Calculated properties

crystal	space group	case	method	remark	result	experiment
Pd3PtP2Te6	No. 164	-	MACE-MPA-0 (machine-learned potential)	-	elastic Debye temperature 175.8 K	-
VIr2Co	No. 123	point defect v_Ir^×, 32-atom supercell	PBEsol	-	density of states within about 0.4 eV of the Fermi level 0.816 states/eV per atom	-
Ba2AgCu	No. 26	point defect La_Ba (next to 4 Ag and 3 Cu), 1 in every 16 substituted	HSE06	doubtful: it includes the strain energy of another functional's geometry	substitution energy 0.25 eV	-
MgPb2S3	No. 164	-	PBEsol	-	lowest optical phonon at the zone centre (negative if imaginary) 49.64 cm⁻¹	-
Ba2In2O5 (barium indium oxide)	No. 12	point defect Ga_In, 1 in every 8 substituted	PBEsol	-	computed widest gap near the Fermi level 1.756 eV; computed gap between filled and empty levels 1.756 eV	Ba2In2O5 (Ima2): optical gap 2.94 eV (at an unstated temperature, by diffuse reflectance spectroscopy, on a polycrystal)
Hf2FeCu	P4/mmm	-	HLE17	-	computed band gap 0.00 eV	-
CaPb2Br6	-	point defect Se_Br (next to 3 Pb) in a sheet, 1 in every 18 substituted	PBEsol	-	electron affinity 6.32 eV	-
Pb5S4Se	I4/m	(100) surface, 9.4 Å film	HSE06	-	computed smallest direct gap 1.652 eV	-
SnSi3C2Ge2	No. 156	point defect Bi_Si (next to 3 C and 1 Ge), 1 in every 12 substituted	r2SCAN	-	density of states within about 0.4 eV of the Fermi level 0.104 states/eV per atom	-
A15 V3Pt	-	point defect W_Pt, 1 in every 8 substituted	PBEsol	-	density of states within about 0.4 eV of the Fermi level 1.097 states/eV per atom	-
SrPd6In6	No. 12	-	HSE06	-	density of states within about 0.4 eV of the Fermi level 0.410 states/eV per atom	-
Hf3Mn2Pd (1 1 0)	No. 123	film thickness 9.0 Å	r2SCAN	-	density of states within about 0.2 eV of the Fermi level 0.714 states/eV per atom; spin polarisation near the Fermi level -10.50 %	-
Ca2PbI6	No. 162	point defect Pb_Ca^×, 27-atom supercell	HSE06+D3(BJ)	-	computed widest gap near the Fermi level 3.769 eV; computed gap between filled and empty levels 3.769 eV	-
SrTiO3	R-3	(11-20) surface, 5.4 Å film	r2SCAN	-	ionization energy 6.03 eV	SrTiO3 (cubic perovskite, Pm-3m): ionisation energy 7.5 eV ((001) face, photoelectron spectroscopy)
CaCoNiGe2	I-4m2	(100) surface, 7.9 Å film	r2SCAN	-	net magnetic moment 0.20 μB/atom	-
scheelite-type barium tungsten oxide	No. 88	point defect Lu_Ba, 1 in every 4 substituted	r2SCAN	-	largest spin moment on one atom 0.317 μB	-
Ga4Al3AsSb6	No. 1	point defect As_Al^× (site 1 of 3), 42-atom supercell	HSE06	doubtful	net spin moment of the cell 0.500 μB; largest spin moment on one atom 0.047 μB	-
Pd7ZnAs2Te2	No. 139	point defect Te_As^×, 24-atom cell, μi = μi(pure element)	MS-B86bl	doubtful: it includes the strain energy of another functional's geometry	formation energy 0.00 eV	-
Ni2PTe2	P63/mmc	Pt substituting for Ni, 1 in 12	LDA	doubtful: it includes the strain energy of another functional's geometry	substitution energy 0.10 eV	-
Ba2WO3F4	No. 9	point defect H_F (site 3 of 4), 1 in every 16 substituted	PBEsol	-	substitution energy 5.04 eV	-
WMoCrC3 (11-20)	No. 156	film thickness 4.3 Å	r2SCAN	-	mean distance to the nearest neighbour 2.000 Å; distance between the film's outermost nuclei 2.724 Å; shortest distance between two atoms 1.889 Å	-
TaFeTe2	No. 156	sheet, 3 ML	HSE06+D3(BJ)	doubtful: the cells may be in different spin or electronic states, so their differences needn't come from the stated change	computed band gap 0.00 eV	-
CaTlTeI	No. 160	point defect V_Ca^×, 28-atom supercell	v2-sregTM	doubtful: the moment doesn't fit the electron count, so bands are partly filled on this k-mesh	net spin moment of the cell 1.326 μB; largest spin moment on one atom 0.150 μB	-
In2Ga2S3Se	No. 160	point defect V_S^× (site 2 of 3), 32-atom cell, μi = μi(pure element)	r2SCAN+D3(BJ)	-	formation energy 2.59 eV	-
CaAu3Sn3 (0 1 0)	No. 11	film thickness 4.7 Å	PBEsol	-	surface energy 0.67 J/m2	-
stannite-type Cu2HgSiTe4	-	point defect Sn_Te, 1 in every 16 substituted	vdW-DF3-opt2	doubtful: it includes the strain energy of another functional's geometry	substitution energy 1.05 eV	-
KTlHgSnTe4	No. 23	-	HSE06	-	volume 34.5 Å³/atom	-
RbCrO3Cl	P21/c	-	PBEsol	-	computed widest gap near the Fermi level 2.726 eV; computed gap between filled and empty levels 2.726 eV	-
Hf8Zr2C7N	P1	close pair	HSE06	-	density of states within about 0.4 eV of the Fermi level 0.246 states/eV per atom	-
Au2CuSn	No. 160	point defect Zn_Au (11-fold site), 6.25% Zn-doped	HSE06	-	density of states within about 0.4 eV of the Fermi level 0.256 states/eV per atom	-
BaTiV2O8 (10-10)	No. 164	film thickness 9.5 Å	r2SCAN	-	surface energy 1.14 J/m2	-
Y2Ni2Ga	Immm	Fe substituting for Ni, 1 in 12	PBEsol	doubtful	net spin moment of the cell 1.024 μB	-